Computed values

[PBEsol] Li3NbS2Se2 (Cc), Cc order with 53% unlike pairs: V/N = 28.7 A^3/atom
[PBEsol] Hf3 N8 Ta5 (Amm2, No. 38) (remark: without LO-TO splitting): highest optical phonon frequency at Γ = 668 1/cm
[r2SCAN] Ge5 Se7 Sn2 (R3̄m, No. 166), under biaxial strain of -1.5% in the (0001) plane: ε⊥ (normal to the (0001) plane) = 1.316 %
[GLLB-SC] Ag2 F4 Zn1 (I4/mmm, No. 139): calculated smallest direct gap = 3.724 eV
[PBEsol] Mg2 Pu1 (Fd3̄m, No. 227): lowest optical phonon frequency at Γ (imaginary shown as negative) = 58.29 1/cm
[HSE06] Ga1 N4 Sc2 Y1 (P1, No. 1), P1 ordering, 50% unlike pairs: calculated band-gap energy = 1.76 eV
[optPBE-vdW] Fe1 O4 W1 (P1̄, No. 2): density of states within about 0.4 eV of the Fermi energy = 0.474 states/eV per atom, spin polarization P close to the Fermi level = -99.79 %, max. atomic spin moment ms = 3.545 μ_B; vs measured: Fe1 O4 W1 (P2/c): ordered moment 4.75 μB (for Fe, 30 K, neutron powder diffraction)
[HSE06] Ag7 Cd1 (Fm3̄m, No. 225), in the Ag₇In lattice: calculated band-gap energy = 0.00 eV
[r2SCAN-L] Ti2Ni4ZnAl (P-3m1): density of states within about 0.2 eV of the Fermi energy = 0.806 states/eV per atom
[non-SCC DFTB+LJ (tight binding)] C14H10 (P21): calculated smallest direct gap = 3.507 eV
[PET-MAD-S 1.6 (machine-learned potential)] Ca4CdSn2 (R-3m), at 4 GPa: V/N = 28.4 A^3/atom
[r2SCAN] TaTiSi3C5 (Cm), +2% uniaxial strain along [001], other dimensions held: calculated band-gap energy = 0.00 eV
[HSE06] Cd3Be2STe4 (Cm): enthalpy of formation = -0.57 eV/atom
[HSE06] InAl5P3Sb3 (P3m1), +0.8% biaxial strain in the (0001) plane: calculated smallest direct gap = 0.283 eV
[HSE06] ordered PbS₀.₅Te₀.₅ (R3̄m, No. 166), R3̄m ordering, 38% unlike pairs: V/N = 30.3 A^3/atom
[r2SCAN-L] Fe1 Na1 P1 (P4/nmm, No. 129), at p = 3 GPa: V/N = 15.0 A^3/atom
[PBEsol] AgCu2GaTe4 (I-42m): V/N = 26.8 A^3/atom
[HISS] Mo5 Ni2 (C2/m, No. 12): density of states within about 0.2 eV of the Fermi energy = 0.497 states/eV per atom
[WC] LaPS (Pnma), +3% uniaxial strain along [100]: calculated band-gap energy = 0.15 eV
[OFR2] In1 Sb2 Se4 (C2/m, No. 12), C2/m ordering, 47% unlike pairs (remark: doubtful: it includes the strain energy of another functional's geometry): enthalpy of formation = -0.31 eV/atom
[LDA] Ag1 In2 Li1 Te4 (Fmm2, No. 42) (remark: doubtful: it includes the strain energy of another functional's geometry): relative energy E_rel (reference: I4̄ ordering) = 7.798 meV atom⁻¹
[SevenNet-0 (machine-learned potential)] Fe2 Mn3 Nb1 (P4/mmm, No. 123) (remark: doubtful: it relaxed to a cell whose proportions differ from the given one's by over 8%): bulk elastic modulus = 209 GPa
[r2SCAN+rVV10] ordered SnSe₀.₅Te₀.₅ (Cm, No. 8), in the Pb₂SeTe lattice: mean distance to the closest neighbouring atom = 2.808 Å, average distance from the Sn site to its 5 nearest neighbors = 3.155 Å
[PBEsol+U] Ba3HfMn2O9 (P-3m1), +3% shear strain between [0001] and [11-20]: net magnetic moment μ = 0.00 μB/atom